{"compound": "ZrSi3O8", "space_group": "P-4m2", "system": "+1.5% biaxial strain in the (001) plane", "method": "PET-OMAD-S+D3(BJ) (machine-learned potential)", "cell volume per atom [Å³/atom]": 20.0}
{"compound": "In₄GeTe₇", "space_group": "P-3m1", "method": "r2SCAN+rVV10", "cell volume per atom [Å³/atom]": 30.6}
{"compound": "LuLaRu₆Si₄", "space_group": "P6/mmm", "system": "at 3 GPa", "method": "GGA-PBEsol", "cell volume per atom [Å³/atom]": 15.7}
{"compound": "Co₅AgNi₄", "space_group": "P3m1", "method": "GGA-PBEsol", "cell volume per atom [Å³/atom]": 11.1}
{"compound": "Ga₃PBiSb", "space_group": "Imm2", "method": "GGA-PBE", "cell volume per atom [Å³/atom]": 27.8}
{"compound": "BaCaHf₂O₆", "space_group": "Amm2", "method": "MACE-MPA-0 (machine-learned potential)", "cell volume per atom [Å³/atom]": 14.4}
{"compound": "hexagonal FeTe", "space_group": "P63/mmc", "method": "PET-OMat-S (machine-learned potential)", "cell volume per atom [Å³/atom]": 19.1, "experiment": "volume = 17.67 Å³/atom (diffraction)"}
{"compound": "AgAs₂", "space_group": "I4/mcm", "method": "MACE-MPA-0 (machine-learned potential)", "cell volume per atom [Å³/atom]": 19.8}
{"compound": "ZnBi", "space_group": "Pbca", "method": "SevenNet-l3i5 (machine-learned potential)", "cell volume per atom [Å³/atom]": 28.4, "experiment": "ZnBi (P63mc): volume = 33.44 Å³/atom (diffraction)"}
{"compound": "HfN", "space_group": "F-43m", "method": "PET-MAD-S 1.6 (machine-learned potential)", "cell volume per atom [Å³/atom]": 14.7, "experiment": "HfN (Fm-3m): volume = 11.53 Å³/atom (diffraction)"}
{"compound": "CuNiSeTe", "space_group": "R3m", "system": "at 12 GPa", "method": "GGA-PBEsol", "cell volume per atom [Å³/atom]": 15.6}
{"compound": "AgAlTe2", "space_group": "I-42d", "system": "+1.6% biaxial strain in the (001) plane", "method": "rev-vdW-DF2", "cell volume per atom [Å³/atom]": 31.5, "experiment": "unstrained AgAlTe2 (I-42d): volume = 29.31 Å³/atom (diffraction)"}
{"compound": "Mg₂CdZnO₄", "space_group": "P4mm", "method": "GGA-PBE", "cell volume per atom [Å³/atom]": 11.0}
{"compound": "Cu₆SeTe₅", "space_group": "Cm", "method": "MACE-MPA-0 (machine-learned potential)", "cell volume per atom [Å³/atom]": 24.4}
{"compound": "GaSc₃N₄", "space_group": "P-43m", "method": "PET-OMat-S (machine-learned potential)", "cell volume per atom [Å³/atom]": 13.9}
{"compound": "PtTe₂", "space_group": "P-3m1", "method": "rev-vdW-DF2", "cell volume per atom [Å³/atom]": 25.1, "experiment": "volume = 24.43 Å³/atom (diffraction)"}
{"compound": "zircon-type LuPO₄", "system": "at 5 GPa", "method": "PBE+D3", "cell volume per atom [Å³/atom]": 11.3, "experiment": "LuPO4 (I41/amd) at ambient pressure: volume = 11.40 Å³/atom (diffraction)"}
{"compound": "Sr2LaNbO6", "space_group": "Pmm2", "system": "-3% biaxial strain in the (001) plane", "method": "PET-OMat-S (machine-learned potential)", "cell volume per atom [Å³/atom]": 17.6}
{"compound": "HfZrO₄", "space_group": "Pmmn", "method": "MACE-MPA-0 (machine-learned potential)", "cell volume per atom [Å³/atom]": 11.5}
{"compound": "LiPd₄Au₂Cd", "space_group": "Pmmm", "method": "LDA", "cell volume per atom [Å³/atom]": 15.0}
{"compound": "GeSi₅C₅Sn", "space_group": "R3", "system": "+2% biaxial strain in the (0001) plane", "method": "MS2", "cell volume per atom [Å³/atom]": 13.0}
{"compound": "Sb2BP2As", "space_group": "Cm", "method": "LDA", "cell volume per atom [Å³/atom]": 21.7}
{"compound": "GeSi₃O₈", "space_group": "R3m", "method": "rigid-ion Morse (force field)", "cell volume per atom [Å³/atom]": 17.9}
{"compound": "InGa₃N₄", "space_group": "Pm-3m", "method": "GFN1-xTB (tight binding)", "cell volume per atom [Å³/atom]": 11.8}